Formula	Symmetry	Case	experimental value	Theory	Calculated band gap E_g [eV]
In2SnGeBi2	Pm	-	-	DFT (LDA)	0.00
InGa4P2As3	R3m	-	-	DFT-HSE06	1.38
FrKBr2	R-3m	-	-	DD-RSH-CAM+SOC	6.93
FeCo2NiB2	Fmm2	-	-	DFT-HSE06	0.00
SrRuTeO6	P312	under 5 GPa	-	DFT-HSE06	1.87
In2GaAlAs4	P3m1	-	-	DFT-HSE06	0.68
NaN3	R-3m	-	-	HSE06@PBE	5.29
YK2BiSeS3	Pm	-	-	M11	7.10
InAl2GaAsBi3	Pm	at 2 GPa	-	DFT-HSE06	0.00
NaScPoTe	R-3m	-	-	DFT-HSE06	1.13
Zr2TiPtSi4	Pm	using the Zr2TiNiSi4 cell parameters	-	DFT-PBEsol	0.00
ordered GeSe0.5Te0.5	R3m	-	-	PBEsol0	0.94
RuAgGaAl	F-43m	-	-	DFT-HSE06	0.00
Zn5Se3STe	Cm	-	-	evGW0@r2SCAN	2.44
Cs2BaCl2Br2	I4/mmm	using the Cs2PbCl2Br2 cell parameters	-	DFT-HSE06	5.63
MgPb2S2Se	I4/mmm	under 8 GPa	-	r2SCAN50	3.24
face-centered cubic gold	-	+2% strain applied along the [110] axis	unstrained Au (Fm-3m): band gap = 0 eV (a metal, no gap)	WC	0.00
Mo2RhCo	Pmmm	+2.4% strain applied along the [001] axis	-	rev-vdW-DF2	0.00
Mg3Sc2Au2Zn	P-4m2	-	-	DFT-HSE06	0.00
CaRhSi3	I4mm	-	-	DFT-HSE06	0.00
YBiV2O8	I-4m2	-	Bi0.5Y0.5VO4 (alloy, I41/amd): band gap = 2.7 eV (diffuse reflectance onset)	DD-r2SCANH+SOC	4.64
CaHfZrIr2	I-4m2	-	-	HSE12s	0.00
Ti2CoIr2CuGa2	P-4m2	-	-	DFT (LDA)	0.00
2H-tungsten(IV) sulfide	P63/mmc	-	band gap = 1.38 eV	HISS+SOC	1.60
In2GaAlP4	P3m1	-	Al0.25Ga0.25In0.5P (alloy, F-43m): band gap = 2.25 eV (disordered alloy, at direct-indirect crossover composition)	optB88-vdW	0.57
Mg2SrWO6	C2/m	-	-	rev-vdW-DF2	2.89
Co2NiAl	P4/mmm	-3% strain applied along the [110] axis	-	HSE03	0.00
Li2LaYTe4	P2/m	-	-	HISS	1.88
CaTlInCl4	Cm	-	-	DD-RSH-CAM	5.07
Na2Be2AsP	Imma	-	-	r2SCAN+D3(BJ)-ATM	1.82
NaRbKAs	F-43m	-	-	SCAN	0.28
Zn2Si	Fm-3m	(001) in-plane biaxial strain of -2%	-	HSE12s	0.00